DFT results

crystal & symmetry & system & method & result & measured \\
\hline
orthorhombic Sr3Ga2Sn2 & Immm, #71 & - & DFT-r2SCAN & V/N 31.0 A^3/atom & - \\
KAgPdBr6 & R3 & - & an optimally tuned hybrid (PBE-based, with a spin-orbit correction) & calculated difference between the minimum direct gap and the fundamental gap with the optimally tuned hybrid functional 0.15 eV & - \\
monoclinic Rb7LiC48Cl8 & Pm, #6 & - & r2SCAN+rVV10 & G 57 GPa; Young's modulus (Y) 139 GPa & - \\
tetragonal K2HgSnTe4 & I-42m, #121 & - & HSEsol & V/N 33.5 A^3/atom & - \\
orthorhombic rubidium tetrafluoroborate & Pnma, #62 & - & r2SCAN+rVV10 & formation energy per atom -3.29 eV per atom & formation enthalpy = -1880 kJ/mol (298.15 K, National Bureau of Standards critical evaluation of thermochemical measurements) \\
Zr2BSe & R-3m & no spin & DFT-r2SCAN & G 94 GPa; Young's modulus (Y) 229 GPa & - \\
orthorhombic K2AgVS4 & Fddd, #70 & - & r2SCAN+rVV10 & theoretical density 2.94 g/cm³; signed distance to the hull of all other phases (positive above) 43 meV atom⁻¹; atomisation energy per atom 3.84 eV per atom & - \\
trigonal phosphoryl fluoride & P-3m1, #164 & - & DFT-PBE & magnetic moment 0.00 μ_B/atom & - \\
tetragonal BaMg4Ge2 & P42/mnm, #136 & - & DFT-r2SCAN & formation energy per atom -0.38 eV per atom & - \\
CdI2-type VI2 & P-3m1 & - & r2SCAN+rVV10 & V/N 31.9 A^3/atom & - \\
rhombohedral lithium aluminum disulfide & R-3m, #166 & - & r2SCANh & calculated Eg 3.66 eV & - \\
monoclinic SrRuF5 & C2/c, #15 & - & DFT-r2SCAN & calculated Eg 0.68 eV & - \\
RbNa2BO3 & Pmmn & - & DFT-r2SCAN & magnetic moment 0.00 μ_B/atom & - \\
LiMgAs & F-43m & - & DFT-HSE06 & calculated minimum direct band gap 2.52 eV & - \\
monoclinic K3Au3Bi2 & C2/m, #12 & - & r2SCAN+rVV10 & V/N 32.9 A^3/atom & - \\
rhombohedral In9Pb2Bi9 & R3m, #160 & - & DFT-r2SCAN & theoretical density 7.10 g/cm³; signed distance to the hull of all other phases (positive above) 24 meV atom⁻¹; atomisation energy per atom 2.44 eV per atom; DOS at the Fermi level 0.09 per eV per atom & - \\
monoclinic Sr3Cr2O8 & - & double counting: following, kelvin: 600 & PBEsol+DMFT at 600 K & relative spectral weight of the magnetic ions at the poorer edge of that gap 0.0 % & - \\
monoclinic KCu3Cd(CN)6 & C2, #5 & - & DFT-r2SCAN & V/N 19.3 A^3/atom & - \\
orthorhombic NaSr2ScSe4 & Cmmm, #65 & - & G0W0 from r2SCAN & calculated smallest vertical QP gap minus fundamental QP gap (G₀W₀ without e–h interaction) 0.00 eV & - \\
Pr2CuSb4 & P-4m2 & - & r2SCAN+rVV10 & V/N 26.9 A^3/atom & - \\
orthorhombic K4Ta3O8(OH)2 & Amm2, #38 & - & DFT-r2SCAN & formation energy per atom -2.49 eV per atom & - \\
cubic cesium thallium trichloride & Fm-3m, #225 & - & rev-vdW-DF2 & magnetic moment 0.00 μ_B/atom & - \\
Cs2TiBr6 & Fm-3m & - & DFT-HSE06 & calculated minimum direct band gap 2.74 eV & - \\
monoclinic Co3GeSi2 & P21, #4 & - & DFT-PBEsol & theoretical density 7.69 g/cm³; DOS at the Fermi level 0.19 per eV per atom & - \\